Calculated properties

V$_2$SeS (Pmmn), -1.6% biaxial strain in the (010) plane; DFT-PBEsol; cell volume per atom: 13.8 Å³ per atom
Pd6GeBi (R-3m), +3% biaxial strain in the (0001) plane; MACE-MPA-0 (machine-learned potential); cell volume per atom: 17.3 Å³ per atom
K5AgS3 (P-62m); SevenNet-l3i5 (machine-learned potential); cell volume per atom: 34.3 Å³ per atom
HfW$_3$S$_4$Se$_4$ (P$\bar{6}$m2); PBE+D3(BJ); cell volume per atom: 19.5 Å³ per atom
CdHgBe3Se5 (Imm2); MACE-MPA-0+D3(BJ) (machine-learned potential); cell volume per atom: 21.1 Å³ per atom
Sn2ScTaO6 (Fm-3m); DFT-PBE; cell volume per atom: 13.6 Å³ per atom
V$_2$LuYO$_8$ (I$\bar{4}$m2), +3% biaxial strain in the (001) plane; PET-OMAD-S+D3(BJ) (machine-learned potential); cell volume per atom: 13.4 Å³ per atom
GaInY$_2$Se$_6$ (P$\bar{3}$m1); DFT-r2SCAN; cell volume per atom: 29.2 Å³ per atom
cubic CaCsCl$_3$; PET-MAD-S 1.6+D3(BJ) (machine-learned potential); cell volume per atom: 31.0 Å³ per atom
α-Si$_3$N$_4$, -2.4% biaxial strain in the (10-10) plane; MACE-MPA-0 (machine-learned potential); cell volume per atom: 10.3 Å³ per atom [expt.: unstrained Si3N4 (P31c): volume 10.49 Å³/atom (diffraction)]
W$_7$Ta (P2/m), -0.75% uniaxial strain along [001]; GFN1-xTB (tight binding); cell volume per atom: 16.7 Å³ per atom
AgCo$_2$ (I4/mcm); DFT-PBEsol; cell volume per atom: 13.9 Å³ per atom
Al$_5$Co$_2$ (P6$_3$/mmc), +1.5% biaxial strain in the (0001) plane; DFT-r2SCAN; cell volume per atom: 13.7 Å³ per atom [expt.: unstrained Al5Co2 (P63/mmc): volume 13.67 Å³/atom (diffraction)]
rhombohedral Sb (R$\bar{3}$m); PET-OMAD-S (machine-learned potential); cell volume per atom: 29.8 Å³ per atom [expt.: volume 30.14 Å³/atom (diffraction)]
PbSi3C3Sn (Cm); PET-OMat-S (machine-learned potential); cell volume per atom: 16.1 Å³ per atom
HfTiSi2 (P21/m), +2.4% biaxial strain in the (001) plane; PET-OMat-S (machine-learned potential); cell volume per atom: 16.6 Å³ per atom
YCo5 (P6/mmm), -2.25% uniaxial strain along [0001]; SevenNet-0 (machine-learned potential); cell volume per atom: 13.8 Å³ per atom [expt.: unstrained YCo5 (P6/mmm): volume 14.02 Å³/atom (diffraction)]
WZrO$_5$ (I4mm); WC; cell volume per atom: 19.5 Å³ per atom
cementite-type Pd$_3$P, +1.6% uniaxial strain along [010]; DFT-PBEsol; cell volume per atom: 14.3 Å³ per atom [expt.: unstrained Pd3P (Pnma): volume 14.35 Å³/atom (diffraction)]
double perovskite ReCoBa$_2$O$_6$; SevenNet-0 (machine-learned potential); cell volume per atom: 13.8 Å³ per atom
In$_2$NP (P$\bar{6}$m2); rVV10; cell volume per atom: 25.5 Å³ per atom
La2Lu2Sn3 (P-6m2), at 1.5 GPa; DFT-PBE; cell volume per atom: 36.4 Å³ per atom
In2AlAsSb2 (P3m1), at 2 GPa; PET-OMat-S (machine-learned potential); cell volume per atom: 30.7 Å³ per atom
Ga$_2$Sn$_2$O$_5$ (P$\bar{3}$m1); rev-vdW-DF2; cell volume per atom: 12.8 Å³ per atom
WSSe (P$\bar{3}$m1); GFN1-xTB (tight binding); cell volume per atom: 17.9 Å³ per atom
chalcopyrite InAgS$_2$ (I$\bar{4}$2d); DFT-r2SCAN; cell volume per atom: 24.6 Å³ per atom [expt.: volume 24.16 Å³/atom (diffraction)]
cementite-type Cr$_3$C; DFT-r2SCAN; cell volume per atom: 9.5 Å³ per atom
Ru$_2$BiAsO$_6$ (R3), at 6 GPa; MACE-MPA-0 (machine-learned potential); cell volume per atom: 11.8 Å³ per atom
SnGeO$_4$ (P2/c), -1.2% biaxial strain in the (100) plane; PET-OMAD-S (machine-learned potential); cell volume per atom: 10.4 Å³ per atom
NiPtIr$_2$Si$_4$ (Pm), -3% biaxial strain in the (001) plane; DFT-PBEsol; cell volume per atom: 13.4 Å³ per atom
YSc2InN4 (I-4m2), -1% biaxial strain in the (001) plane; DFT (LDA); cell volume per atom: 12.0 Å³ per atom
W$_5$VK$_2$O$_{18}$ (Cmmm); PBE+U; cell volume per atom: 14.4 Å³ per atom